First-principles data

Task: estimate the AM05 result for orthorhombic ScLa3 (No. 44) (remark: doubtful: it includes the strain energy of another functional's geometry).
Answer: enthalpy of formation 0.1 eV/atom

When Al2Th (P6/mmm) is measured, the formation enthalpy is -140 kJ/mol (298 K, direct synthesis calorimetry).
Task: estimate the DFT-PBEsol result for AlB2-type Al2Th.
Answer: enthalpy of formation -0.4 eV/atom

Task: estimate the MACE-MPA-0 (machine-learned potential) result for trigonal CuCo2 (No. 164).
Answer: enthalpy of formation 0.1 eV/atom

Task: estimate the DFT-PBE result for Ta3Ti5Si8 (Pmm2).
Answer: enthalpy of formation -0.4 eV/atom

Q: What does DFT (r2SCAN) give for hexagonal NbTa2N3 (No. 190) (remark: doubtful: it includes the strain energy of another functional's geometry)?
A: The enthalpy of formation is -1.4 eV/atom.

Q: What does DFT-PBEsol give for hexagonal AgTi3S3 (No. 194) (remark: doubtful: it includes the strain energy of another functional's geometry)?
A: The enthalpy of formation is -0.9 eV/atom.

Task: estimate the PET-OMat-S (machine-learned potential) result for monoclinic Ni3PtSi4 (No. 6).
Answer: enthalpy of formation -0.5 eV/atom

Q: What does PBE+rVV10L give for a sheet of monoclinic MoW3STe7 (No. 6) (1 layer) (remark: doubtful: it includes the strain energy of another functional's geometry)?
A: The enthalpy of formation is -0.1 eV/atom.